Simulation summary

* Mo2Zr2C3 (#2), B substituting for C (BC) (next to 3 Mo and 3 Zr), 1 in 15: PET-OMat-S (machine-learned potential) ΔE_sub 0.32 eV
* ZnRhSr2 (#160), (11-20) surface plane, 4.3 Å film: DFT (PBEsol) (remark: doubtful) density of electronic states g(E) within roughly 0.2 eV on either side of the Fermi level 0.728 states/eV per atom
* chalcopyrite AlAgTe2, Fe substituting for Al (FeAl), 1 in 8: HSE06 hybrid DFT (remark: doubtful) computed largest energy gap near the Fermi level 1.113 eV; vs observed: undoped AlAgTe2 (I-42d): band gap 2.3 eV
* NiThSi (#109), (110) surface plane, 4.3 Å film: r2SCAN+rVV10 E_vac − E_CBM 3.23 eV
* PuOF (#129): LDA+U maximum spin magnetic moment on a single atom 4.315 Bohr magnetons
* VLiF6 (#12), O substituting for F (O_{F}) (site 2 of 2), 2.78% O: HISS (remark: doubtful) computed largest energy gap near the Fermi level 4.233 eV
* In3RhLa3Si2 (#157), Al substituting for In (AlIn), 1 in 9: DFT (PBEsol) density of electronic states g(E) within roughly 0.4 eV on either side of the Fermi level 0.465 states/eV per atom
* Sn3PdInNi6Sb (#25): PET-OMat-S (machine-learned potential) formation energy from the elements -0.20 eV per atom
* Ti4TaAl5 (P4/mmm), (110) surface, 4.0 Å film: r2SCAN meta-GGA nearest-neighbor distance averaged over all atoms 2.723 Å, height difference between the highest and lowest nuclei in the film 1.980 Å, min. internuclear distance 2.671 Å
* Ga2CuAsSe2 (#36), (010) surface plane, 3.4 Å film: vdW-DF (remark: doubtful: it includes the strain energy of another functional's geometry) surface energy 0.27 J/m2
* ZnTe (C222): EV93 median of the energy distribution of optical transitions 3.668 eV
* NbTe5 (#63): r2SCAN+D3(BJ) density of electronic states g(E) within roughly 0.4 eV on either side of the Fermi level 0.433 states/eV per atom
* Ga3Al2As5 (I-4m2): DFT (PBEsol) volume per atom 22.8 Å³/atom
* Cs2KMoBr6 (Fm-3m): MACE-MPA-0+D3(BJ) (machine-learned potential) formation energy from the elements -1.57 eV per atom
* Al3TiSc12 (#123), Ta substituting for Sc (TaSc) (site 1 of 5), 1 in 24: r2SCAN+SOC (remark: doubtful: it includes the strain energy of another functional's geometry) ΔE_sub 0.31 eV
* CdZn4S2Se3 (R3m), (11-20) surface, 7.9 Å film: r2SCAN meta-GGA computed bandgap energy 2.39 eV
* IrTi4Zr (#12), (010) surface plane, 6.7 Å film: DFT (PBEsol) E_vac − EF 4.34 eV
* AuRh4Ti3 (#166), neutral Au-site vacancy (VAu), 32-atom cell, from the pure elements: DFT (PBEsol) E_form 1.69 eV
* TiZr3O8 (#65), (010) surface plane, 10.2 Å film: DFT (PBEsol) computed minimum direct energy gap 1.866 eV
* Hf2CuLaN4 (#63), Sr substituting for La (SrLa), 1 in 6: r2SCAN meta-GGA length of lattice vector a 3.301 Å, b-axis length 10.98 Å, cell length c 11.19 Å, average of the 2 shortest interatomic distances from the doping site 2.481 Å, relative change in mean atomic volume -0.036 %
* ReTl2Cl2Br4 (#12): HSE06 hybrid DFT (remark: not the ground state) maximum spin magnetic moment on a single atom 2.101 Bohr magnetons
* orthorhombic CuSrO2: BEEF-vdW density of electronic states g(E) within roughly 0.4 eV on either side of the Fermi level 0.172 states/eV per atom
* In2RhS4 (#74): r2SCAN meta-GGA length of lattice vector a 7.465 Å, b-axis length 7.727 Å, cell length c 10.34 Å
* AlGa3PAs3 (#156), (11-20) surface plane, 5.9 Å film: DFT (PBEsol) E_vac − E_CBM 4.60 eV
* AgNbTaS4, neutral Ag antisite on the Nb site (AgNb) in a sheet, 28-atom cell: optB88-vdW density of electronic states g(E) within roughly 0.4 eV on either side of the Fermi level 0.441 states/eV per atom
* InLaO3 (#11), (010) surface plane, 4.1 Å film: r2SCAN+SOC valence band maximum below the vacuum level 5.61 eV
* AlPt5 (#123), neutral Al-site vacancy (VAl), 54-atom cell: r2SCAN meta-GGA mean outward NN displacement Δr around the defect -0.040 Å, maximum host-atom displacement Δr_max 0.127 Å
* CuIrMg4 (#123), neutral Mg antisite on the Cu site (MgCu), 24-atom cell: DFT (PBEsol) density of electronic states g(E) within roughly 0.4 eV on either side of the Fermi level 0.287 states/eV per atom
* Al2NiRu (#123): r2SCAN meta-GGA volume per atom 12.5 Å³/atom
* GaYb (#221): HSE06 hybrid DFT density of electronic states g(E) within roughly 0.2 eV on either side of the Fermi level 0.353 states/eV per atom, average Fermi velocity 10.48 10⁵ m/s
* Pd4LaCa3 (#123), Sr substituting for La (SrLa), 1 in 4: r2SCAN+SOC density of electronic states g(E) within roughly 0.4 eV on either side of the Fermi level 0.328 states/eV per atom
* CoIrNiW (#40): AM05 net magnetization 0.06 Bohr magnetons per atom